DFT results

- Ni<sub>9</sub>BiSb<sub>2</sub>O<sub>3</sub> (space group P-3m1, no. 164): r2SCAN meta-GGA average DOS within approximately ±0.4 eV of the Fermi level 0.676 states/eV per atom
- Nb<sub>5</sub>Se<sub>4</sub> (space group I4/m, no. 87): SevenNet-l3i5 (machine-learned potential) second-order elastic constant C<sub>44</sub> 44.79 GPa, ν (Hill average) 0.352, longitudinal sound speed in the polycrystalline material 4.208 km/s, v<sub>t</sub> (polycrystal) 2.009 km/s, Debye temperature (elastic) 251.1 K [experimental value: Debye temperature 298 K (polycrystal, calorimetric, low-temperature heat capacity)]